First-principles data

At the hybrid DFT (HSE06) level, Sc₂Cs₃Br₉ [P6₃/mmc, hexagonal] shows a calculated energy band gap of 4.16 eV.

At the an optimally tuned hybrid with spin-orbit coupling level, SnGeO₃ [R3̄, rhombohedral] shows a calculated energy band gap of 3.35 eV.

At the hybrid DFT (HSE06) level, CsGeI3 [R3m] shows a calculated energy band gap of 1.09 eV. In experiments on it, the band gap is 1.74 eV (300 K, band-edge photoluminescence peak).

According to DFT (r2SCAN), Bi₂Pd [P3̄m1, trigonal] has a calculated energy band gap of 0.00 eV. Experimentally, Bi2Pd (α, C2/m) has a band gap of 0 eV (a metal, no gap).